First-principles data

Compound  Symmetry  System  Functional  Volume [A^3/atom]  expt.
tetragonal ordered InAs0.5Sb0.5  P-4m2  -  PET-MAD-S 1.6 (machine-learned potential)  31.6  -
orthorhombic CrNbTa2P4  Pmn2_1  2:2 superlattice  PET-OMat-S (machine-learned potential)  15.2  -
Pb4S2SeTe  Pm  -  PBEsol  28.8  -
Pb3CdTe4  C2/m  -  MACE-MPA-0 (machine-learned potential)  33.6  -
rhombohedral YLaAl2O6  R-3  2:2 superlattice  PBEsol  10.5  -
tetragonal PdCu  P4/nmm  2:2 superlattice  PBE  13.7  PdCu (Pm-3m): volume 13.34 Å³/atom (diffraction)
SnCsIBr2 perovskite  P4/mmm  -  r2SCAN  42.8  -
trigonal AuAg  P3m1  4:4 superlattice  PBEsol  16.8  -
rhombohedral Zr3Hf3C2N2  R3  1:1 superlattice  LDA  14.0  -
tetragonal Sn2Pb2SeSTe2  P4/mmm  1:1 superlattice  LDA  28.8  -
hexagonal WN  P6_3/mmc  -  PBEsol  10.0  WN (P-6m2): volume 10.23 Å³/atom (diffraction)
A-type La2O3  -  -  PET-OMat-S+D3(BJ) (machine-learned potential)  16.2  La2O3 (Ia-3): volume 18.62 Å³/atom (diffraction)